Simulation summary

Crystal	Space group	Case	Functional	Remark	Result	experiment
cubic HfZrPtCo	F-43m	-	r2SCAN+rVV10	-	mean density of states in a window of roughly ±0.2 eV centred on E_F 0.882 states/eV per atom; mean Fermi velocity ⟨v_F⟩ 3.382 10⁵ m/s; spin polarization ratio near the Fermi energy -14.18 %; largest single-site spin moment (m_max) 1.648 Bohr magnetons	-
orthorhombic C₂H₆Cl₅SeTa	Cmc2₁	+1.12% shear, axes [001] and [100]	r2SCAN meta-GGA	doubtful: the cell may not be fully relaxed	calculated electronic band gap 2.52 eV	-
tetragonal YLuCr₂O₈	I-4m2	ferromagnetic	WC	-	net magnetization 0.17 μ_B/atom	-
tetragonal Ba₄BiTe₂Br	I4/mmm	-	PET-OMAD-S+D3(BJ) (machine-learned potential)	-	c44 8.13 GPa; ν_H 0.290; polycrystalline P-wave velocity 3.103 km s⁻¹; polycrystalline shear wave velocity 1.686 km s⁻¹; Debye characteristic temperature from elastic data 164.0 K	-
orthorhombic Sc₂Se₃	Fddd	[001] axis strained uniaxially by +3%	BEEF-vdW	-	cell volume per atom 25.3 A^3/atom	-
tetragonal Bi₂O₃	P-42₁c	-1% equibiaxial strain in (001)	r2SCAN meta-GGA	-	unit-cell edge length a 7.773 angstrom; cell length c 5.646 angstrom; volumetric mass density 9.073 g/cm³; average nearest-neighbor distance 2.117 angstrom; shortest O nearest-neighbour distance 2.107 angstrom; largest O–ligand distance in the first coordination shell 2.404 angstrom	unstrained Bi2O3 (P-421c): a = 7.73, c = 5.659 Å (diffraction); unstrained Bi2O3 (β, tetragonal, P-421c): density 9.14 g/cm³
NiAl	P213	-	r2SCAN-L	-	mean density of states in a window of roughly ±0.2 eV centred on E_F 0.359 states/eV per atom	-
trigonal AlGaN₂	P3m1	[0001] axis strained uniaxially by -2.4%	SCAN	-	electron effective mass m* 0.24 m_0	-
infinite-layer nickelate GdNiO₂	-	under 8 GPa	PBEsol+DMFT	-	maximum dynamically screened moment of a d shell in the paramagnetic state 0.681 Bohr magnetons; max. instantaneous d moment 1.073 Bohr magnetons; quasiparticle mass enhancement factor m*/m_b 7.280	-
monoclinic CuAgPO₃	Pc	-	BEEF-vdW	-	hole effective mass (harmonic mean over directions) 1.976 m_0	-
trigonal HfZrVS₆	P3m1	-	GGA-PBEsol	-	largest single-site spin moment (m_max) 1.411 Bohr magnetons	-
MgHg2Zn2Te5	C2	-	GGA-PBEsol	doubtful: it relaxed to a cell whose proportions differ from the given one's by over 8%	total-energy difference E − E(ordered I-4m2) 0.647 meV atom⁻¹	-
monoclinic Ga₂Al₃P₅	Cm	-	WC	-	calculated electronic band gap 1.44 eV	-
In4GaPAs4	Imm2	-	r2SCAN meta-GGA	-	bulk modulus B_0 61 GPa	-
CSe2	P42/mnm	at 2 GPa	HSE06+D3	-	lowest Γ-point phonon frequency excluding acoustic modes (imaginary reported as negative) 39.44 cm^-1	-
TaPt6Pb	Amm2	+0.5% biaxial strain in the (100) plane	r2SCAN meta-GGA	-	unit-cell edge length a 7.952 angstrom; b 5.732 angstrom; cell length c 17.44 angstrom; volumetric mass density 19.53 g/cm³; average nearest-neighbor distance 2.752 angstrom; shortest Pt nearest-neighbour distance 2.703 angstrom	-
orthorhombic Mn₅Co₆Ge	Immm	[001] axis strained uniaxially by -1%	r2SCAN meta-GGA	-	cell volume per atom 11.4 A^3/atom	-
monoclinic Na₂Al₂As₃	P2₁/c	-1.2% equibiaxial strain in (010)	vdW-DF2	-	calculated direct band gap 1.300 eV	-
triclinic La₂AgAuO₄	P-1	-	PET-MAD-S 1.6 (machine-learned potential)	-	cell volume per atom 18.3 A^3/atom	-
rhombohedral Ag₇Zr₆F₃₁	R-3	[11-20] axis strained uniaxially by -1%	HSE06 hybrid DFT	-	cell volume per atom 12.8 A^3/atom	unstrained Ag7Zr6F31 (R-3): volume 12.61 Å³/atom (diffraction)
OsC4O4	Ibam	-	HSE06 hybrid DFT	-	calculated direct band gap 3.266 eV	-
hexagonal InN	P6₃/mmc	-	MACE-MPA-0 (machine-learned potential)	-	cell volume per atom 13.2 A^3/atom	InN (P63mc): volume 15.39 Å³/atom (diffraction)
rhombohedral Ti₂BiAs	R-3m	-	HSE06 hybrid DFT	-	lowest Γ-point phonon frequency excluding acoustic modes (imaginary reported as negative) 112.8 cm^-1	-
URhSn	P-62m	-	DFT-LDA	doubtful: it includes the strain energy of another functional's geometry	formation energy per atom -0.32 eV per atom	-
orthorhombic Zn₂PtO₄	Cmmm	-	HSE06 hybrid DFT	-	calculated electronic band gap 2.91 eV	-
trigonal MgHg₃Se₃Te	P3m1	+1.5% equibiaxial strain in (11-20)	MS0	-	cell volume per atom 30.2 A^3/atom	-
monoclinic Au₂HfS₂Se	C2/m	-	r2SCANh	-	calculated electronic band gap 0.89 eV	-
Ta4ReWMnFe	Pmm2	-	PET-OMat-S (machine-learned potential)	-	bulk modulus B_0 237 GPa	-
monoclinic Zn₂Al₂N₂SO	Pm	-	r2SCAN meta-GGA	-	cell volume per atom 12.9 A^3/atom	-
trigonal NbPt₄Se₈Te₂	P3m1	under 1 GPa	r2SCAN+D3(BJ)	-	cell volume per atom 21.8 A^3/atom	-
tetragonal BeZn₃Te₄	P-4m2	-	r2SCAN meta-GGA	-	unit-cell edge length a 4.234 angstrom; cell length c 12.07 angstrom; volumetric mass density 5.490 g/cm³; average nearest-neighbor distance 2.583 angstrom	-
tetragonal Zn₄NiCuGa₂	P4/mmm	-	DFT-LDA	-	mean density of states in a window of roughly ±0.2 eV centred on E_F 0.322 states/eV per atom	-